Calculated properties

formula  symmetry  case  expt.  theory  remark  result
AgCuSn  F-43m, no. 216  (110) facet, t_film = 6.4 Å  -  HSE12s  doubtful: it includes the strain energy of another functional's geometry  γ_surf 0.8 J/m2
CdHgZn3Te5  Cm  -  -  r2SCAN  -  CBM effective mass 0.08 m_e
ZnIn5Te8  C2  -  -  PBEsol  -  DOS within ~0.4 eV of EF 0.372 states/eV per atom
Hf2MoSi2Ta  Pmn21, no. 31  neutral Si monovacancy (next to 5 Hf, 1 Mo and 3 Ta), supercell of 24 atoms  -  HSE06  -  DOS within ~0.4 eV of EF 0.341 states/eV per atom
Ni3Sr2  -  film, in (100) orientation,, thickness ~8 Å, Eu replacing the outermost Sr atoms  -  PBEsol  -  DOS within ~0.2 eV of EF 2.004 states/eV per atom; DOS spin polarization near EF 69.56 %; largest on-site spin moment 6.843 μ_B
Ag2BaIn4Rh  R-3m, no. 166  -  -  PET-OMat-S (machine-learned potential)  -  average volume per atom 25 Å3/atom
scandium orthovanadate  Cmcm, no. 63  Ti substitutional on vanadium, 1 of 6 replaced  undoped ScVO4 (I41/amd): optical gap = 3.49 eV (77 K, lowest band of the luminescence excitation spectrum)  HSE06  -  calculated largest spacing between adjacent energy levels near the Fermi level 3.600 eV; calculated energy gap between occupied and unoccupied states 0.470 eV; net μ_spin per cell 1 μ_B; largest on-site spin moment 0.385 μ_B
CaF6NiRb2  Fm-3m, no. 225  Ga substitutional on Ni, 1 of 4 replaced  -  r2SCAN+rVV10  -  net μ_spin per cell 5 μ_B; largest on-site spin moment 1.515 μ_B
Pt2S4Se2Sn  P3m1, no. 156  neutral S monovacancy (site 4 of 4), vs. pure elements, 36 atoms/cell  -  LDA  doubtful: it includes the strain energy of another functional's geometry  E_f 2.5 eV
Co2Ni2Pd  R3m, no. 160  -  -  optB86b-vdW  doubtful: it includes the strain energy of another functional's geometry  ΔEf 0.1 eV per atom
CoGa2  I4/mmm, no. 139  -  -  HSE06  doubtful: it includes the strain energy of another functional's geometry  ΔEf 0.0 eV per atom
NTi3Zn3  Fd-3m, no. 227  Zr substitutional on Ti, 1 of 12 replaced  -  r2SCAN  -  DOS within ~0.4 eV of EF 0.685 states/eV per atom